DFT results

Formula, Space group, System, Theory, Computed min. direct gap [eV], measured
chalcopyrite CuInS2, I-42d, -, GW (G₀W₀@HSE06), 1.042, band gap 1.53 eV (bulk)
Ba5Sb2OTe, P4/mmm, -, LDA (VWN), 0.484, -
Cu2ZnGeS2Se2, Fmm2, on the lattice of Cu2ZnSiS2Se2, HSE06 hybrid DFT, 1.262, "Cu2ZnGeS2Se2 (alloy, I-4): band gap 1.69 eV (film, external quantum efficiency edge)"
MgZn2Se2Te, Cmc21, -, HSE06 hybrid DFT, 2.056, -